Simulation summary

Compound & Space group & System & Theory & Result & measured \\
\hline
Mn₂VGa & Fm3̄m & - & PBEsol & magnetic moment per atom 0.48 μB/atom & net moment = 0.47 μB/atom (at 5 K, on a polycrystal) \\
ScTi₄Co₃Pd₁₂ & P4mm & - & r2SCAN & computed band gap 0.00 eV & - \\
Si₁₀B₁₁ & P1̄ & non-spin-polarized & r2SCAN & mass per unit volume 2.38 g cm⁻³; E_coh per atom 5.41 eV per atom; density of states at the Fermi energy 0.034 per eV per atom & - \\
Li₅CuO₃ & P3m1 & - & r2SCAN & volume 8.5 Å^3/atom & - \\